Task: estimate the LDA result for FeB [P-6m2, hexagonal] (under biaxial strain of +1.5% in the (11-20) plane).
Answer: mean atomic volume 7.9 Å^3/atom
Measurements on unstrained FeB (Pnma) find a volume of 8.23 Å³/atom (300 K, diffraction).

Q: What does PET-OMAD-S (machine-learned potential) give for Mg3Hf2TiIr3Ga3 [Imm2] (+2.4% biaxial strain in the (001) plane)?
A: The E_strain is 4.066 meV atom⁻¹ and the ⟨σ∥⟩ (tension positive) is 1.898 GPa.

Task: estimate the r2SCAN result for In7P2As2Sb3 [R3m, rhombohedral] (+1.2% uniaxial strain parallel to [0001]).
Answer: average strain perpendicular to the loading direction -0.274 %

Task: estimate the r2SCAN result for Ge5S4Se [I4/mmm, tetragonal].
Answer: E_f -0.15 eV/atom

Q: What does PET-OMat-S (machine-learned potential) give for SrSiAsP [I2_12_12_1, orthorhombic]?
A: The bulk modulus B is 49 GPa.

Task: estimate the BEEF-vdW result for SrLuAgSe3 [Cmcm, orthorhombic].
Answer: E_f -1.46 eV/atom

Q: What does r2SCAN+rVV10 give for RbPtO6Cl [P312, trigonal] (+1% uniaxial strain parallel to [0001])?
A: The computed band-gap energy is 2.17 eV.

Task: estimate the r2SCAN result for Ba2In3Sn [Cm, monoclinic] (lattice parameters set to Sr2In3Sn values).
Answer: density of states within about 0.2 eV of the Fermi energy 0.385 states/eV per atom, direction-averaged Drude plasma frequency 2.426 eV and ρ0λ averaged over transport directions 38.55 10⁻¹⁶ Ω m²